* La6ZnSb2 in P-62m: r2SCAN+rVV10 bulk modulus 47 GPa
* Cu6Zn3As4S12 in R3, no. 146: r2SCAN meta-GGA bulk modulus 69 GPa
* LaAuZn2Si in Imm2: r2SCAN meta-GGA bulk modulus 97 GPa
* PuNi3-type YNi3: r2SCAN meta-GGA bulk modulus 144 GPa
* Nb2Pd4Au3 in C2/m, no. 12: r2SCAN meta-GGA bulk modulus 200 GPa
* CsMnO4 in Pnma, no. 62: r2SCAN meta-GGA bulk modulus 16 GPa
* HfAuGa in F-43m: r2SCAN meta-GGA bulk modulus 137 GPa
* CrCl3·6H2O in C2/c, no. 15: r2SCAN+U+rVV10 bulk modulus 23 GPa
* Hf3GeAs2 in Immm, no. 71: r2SCAN meta-GGA bulk modulus 130 GPa
* Y2ScNi2 in C2/m, no. 12: r2SCAN meta-GGA bulk modulus 71 GPa
* Cu3Sn in Pm-3m, no. 221: r2SCAN meta-GGA bulk modulus 126 GPa; vs experimental value: Cu3Sn (Pmmn): bulk modulus = 113.8 GPa (ultrasonic pulse-echo)
* TaNb6Pt in Amm2, no. 38: r2SCAN meta-GGA bulk modulus 199 GPa